Computed values

Within vdW-DF2, PdAg2Sr in Cmcm, orthorhombic is found to have a density of states within about 0.4 eV of the Fermi level of 0.340 states/eV per atom. Within GGA-PBEsol, ZnCdGa2O5 in R3m (1 + 1 superlattice) is found to have a hole mass (harmonic mean over directions) of 0.739 m_e. Within GGA-PBEsol, BiInO3 in P63/mmc is found to have a hole mass (harmonic mean over directions) of 1.361 m_e. Within MACE-MPA-0 (machine-learned potential), V2Co2Se3S3 in Pm, monoclinic ((1,1) superlattice) is found to have a bulk modulus of 64 GPa. SrNiCuAu in Pm (1 + 1 superlattice) was studied in vdW-DF, where its calculated band gap equals 0.00 eV. Pd2Cu2Ni3Mo in Pm, monoclinic ((2,2) superlattice) was studied in HSE06 (remark: doubtful: it includes the strain energy of another functional's geometry), where its formation energy equals 0.17 eV per atom. Within OFR2, UPS in P4/nmm, tetragonal is found to have a magnetic moment of 0.70 μB per atom. Measurements on it find a saturation moment per atom of 0.3433 μB (single crystal, 20 K, vibrating-sample magnetometry). Within GGA-PBEsol, Li3AgH4Se2S2 in P2 (2 + 2 superlattice) is found to have a volume of 16.7 Å³ per atom. Pt3Rb2Se4 in Fmmm, orthorhombic was studied in GGA-PBEsol, where its calculated band gap equals 0.94 eV. Within r²SCAN, PtPdMo in Cmme, orthorhombic ((2,2) superlattice) is found to have a density of states within about 0.4 eV of the Fermi level of 0.714 states/eV per atom. Within GGA-PBEsol, Pd4Mn2SiGe in Amm2, orthorhombic ((1,1) superlattice) is found to have a mean distance from Si to its 11 nearest neighbours of 2.655 Å. Within HSE06, CoNbTa in P4/nbm, tetragonal ((2,2) superlattice) (remark: doubtful: it includes the strain energy of another functional's geometry) is found to have a formation energy of -0.01 eV per atom.